Formula  Space group  Case  Theory  Result  experimental value
PtCu3  Pm-3m  Lu substituting for Pt, 1 in 8  r2SCAN+SOC  density of electronic states g(E) within roughly 0.4 eV on either side of the Fermi level 0.374 states/eV per atom  -
Na₃BiO₄  P2/c, monoclinic  (010) slab, 13.4 Å thick film  HSE06@PBE  calculated smallest direct gap 2.548 eV  bulk Na3BiO4 (monoclinic, P2/c): band gap = 2.61 eV (powder)
cubic titanium disulfide  Fd3̄m, cubic  -  DFT-HSE06  calculated largest Eg near the Fermi energy 0.265 eV; calculated occupied-unoccupied gap 0.265 eV  TiS2 (P-3m1): band gap = 0.2 eV (approximate, degenerate semiconductor)
Ag₂In₃  C2/m, monoclinic  (100) slab, 9.0 Å thick film  HISS  electron work function 4.31 eV  -